1. FeSi-type RuSi (space group P213), Zn substituting for Si, 1 in 16: DFT-HSE06 calculated largest gap near EF 0.536 eV, calculated electronic gap between occupied and empty levels 0.000 eV; vs experiment: undoped RuSi (P213): band gap = 0.26 eV (electrical transport)